Computed values

Crystal & Space group & System & Method & Remark & Result & measured \\
\hline
O$_{6}$SnTi$_{2}$ & P4$_{2}$/mnm, tetragonal & - & HSE06 & - & least vertical distance from the electrons' band to the next, near its edge, in HSE06, up to 5 eV 0.47 eV & - \\
ordered InSb$_{0.25}$As$_{0.75}$ & P$\bar{4}$3m, cubic & point defect $\mathrm{Al_{i}}$ & a hydrogen-like model (on r2SCAN+rVV10's band mass) & a hydrogen-like estimate & defect's donor level, below the conduction-band bottom 0.00 eV; defect's deepest level, from the nearer band edge 0.03 eV & - \\
perovskite calcium hafnium sulfide & - & - & r2SCAN+rVV10 & - & net magnetic moment 0.00 μB per atom & - \\
MgSO$_{4}$ (anhydrous magnesium sulfate) & Cmcm, orthorhombic & (112) face & r2SCAN & - & surface energy 0.49 J/m² & - \\
GdPt & Pnma & (100) surface & r2SCAN+rVV10 & - & work function 3.89 eV & - \\
LiBiSi2O6 & C2/c & neutral Si vacancy & r2SCAN & - & change of the net moment by a vacancy 2 μB & - \\
Heusler GaNi$_{2}$Sc & - & (331) face, non-spin-polarized & r2SCAN+rVV10 & - & surface energy 1.94 J/m² & - \\
NO$_{2}$Zr$_{8}$ & P$\bar{3}$m1, trigonal & (0001) face & r2SCAN & - & adsorption energy of F by r2SCAN -2.839 eV & - \\
PbSe$_{3}$Te & P2$_{1}$/c, monoclinic & neutral point defect $\mathrm{V_{Se}}$ & r2SCAN+rVV10 & - & change of the net moment by a vacancy 0.00 μB & - \\
Co$_{4}$FeGa$_{3}$ & P4/mmm, tetragonal & (001) face & r2SCAN & - & surface energy 2.27 J/m² & - \\
Eu$_{2}$O$_{7}$Ti$_{2}$ & Fd$\bar{3}$m, cubic & - & r2SCAN & - & net magnetic moment 1.09 μB per atom & - \\
CLa$_{2}$N$_{2}$O$_{4}$Si & P2$_{1}$/c, monoclinic & - & an estimate of Ce³⁺'s light (r2SCAN+U ΔSCF and a learned potential's force constants, scaled to measurement) & - & estimated energy of Ce³⁺'s 5d-4f emission 3.60 eV & - \\
CaNi4B & P6/mmm & (11-22) surface, no spin & r2SCAN & - & surface energy 1.85 J/m² & - \\
BaAl(BO$_{3}$)F$_{2}$ (barium aluminum borate difluoride) & P$\bar{6}$2c, hexagonal & - & r2SCAN & - & volume 12.1 Å³ per atom & BaAl(BO3)F2 (P63/m): volume = 12.12 Å³/atom (diffraction) \\
BiCuOS (bismuth copper oxysulfide) & P4/nmm, tetragonal & - & r2SCAN+rVV10 & - & formation energy -0.81 eV per atom & - \\
ZnSnAsP & Cc & - & r2SCAN & - & density 5.04 g/cm³; energy above competing phases 2 meV/atom; cohesive energy 3.01 eV/atom & - \\
BiSc2O2 & I4/mmm & (001) surface & r2SCAN & on (001), next to Bi and Sc & barrier to splitting adsorbed H2 in r2SCAN 0.69 eV; barrier to splitting gaseous H2 in r2SCAN 0.593 eV; transition-state energy for splitting H2 in r2SCAN 0.59 eV & - \\
Cu$_{2}$GaHf & Fm$\bar{3}$m, cubic & - & r2SCAN & - & root-mean-square Fermi velocity 8.63 10⁵ m/s; plasma frequency along a 5.98 eV; plasma frequency along b 5.98 eV; plasma frequency along c 5.98 eV & - \\
Ga$_{2}$HfTa$_{3}$ & Fmm2, orthorhombic & (100) face & r2SCAN & - & surface energy 2.62 J/m² & - \\
MgZrO$_{3}$ (magnesium zirconium trioxide) & R$\bar{3}$, rhombohedral & - & the study of doping limits (r2SCAN, against HSE06's band edges) & - & p-type doping limit above the valence-band top 2.26 eV; n-type doping limit below the conduction-band bottom 0.901 eV & - \\
Ba$_{3}$S$_{5}$Si & Pnma, orthorhombic & point defect $\mathrm{Bi_{S}}$ & r2SCAN+rVV10, against HSE06's band edges & - & defect's donor level, below the conduction-band bottom 2.23 eV; defect's acceptor level, above the valence-band top 2.36 eV; defect's deepest level, from the nearer band edge 1.59 eV & - \\
AgBa$_{7}$Ga$_{5}$Se$_{15}$ & P31c, trigonal & - & HSE06 & - & calculated least direct gap 3.04 eV & - \\
Nb$_{3}$W$_{5}$ & R$\bar{3}$m, rhombohedral & (13$\bar{4}$1) face & r2SCAN & - & surface energy 3.35 J/m² & - \\
Cu$_{9}$Ge$_{4}$Na & I4/mcm, tetragonal & - & r2SCAN & - & density 7.43 g/cm³; energy above competing phases -2 meV/atom; cohesive energy 3.72 eV/atom; states at Fermi level 0.15 per eV per atom & - \\
cubic zirconium pyrovanadate & Pa$\bar{3}$, cubic & (100) face & r2SCAN & on (100), C next to Zr, H to O & barrier to splitting gaseous CH4 in r2SCAN 1.36 eV; transition-state energy for splitting CH4 in r2SCAN 1.36 eV & - \\
Pr2InTe & R-3m & (10-11) surface & r2SCAN+rVV10 & - & surface energy 0.99 J/m² & - \\
HfNZr$_{2}$ & Cmc2$_{1}$, orthorhombic & (010) face & r2SCAN+rVV10 & - & surface energy 2.02 J/m² & - \\
MgGa2SiN4 & Pmn21 & - & HSE06+D3 & - & formation energy -1.02 eV per atom & - \\
titanium carbosilicide MAX phase & - & - & r2SCAN & - & elongation of the equilibrium shape 1.37; flatness of the equilibrium shape 1; share of the equilibrium shape on its main form of face 46 %; mean surface energy of the equilibrium shape 2.38 J/m²; formation energy of a 5 nm particle -0.697 eV per atom; sphericity of the equilibrium shape 0.93 & - \\
Co$_{2}$Dy$_{5}$Ru & I4/mcm, tetragonal & - & r2SCAN & - & formation energy -0.20 eV per atom & - \\
Al$_{4}$GeS$_{4}$ & Pa$\bar{3}$, cubic & - & HSE06 & - & calculated band gap 3.55 eV & - \\
Ga$_{2}$NV$_{4}$ & I4$_{1}$/amd, tetragonal & (100) face & r2SCAN+rVV10 & - & surface energy 2.05 J/m² & - \\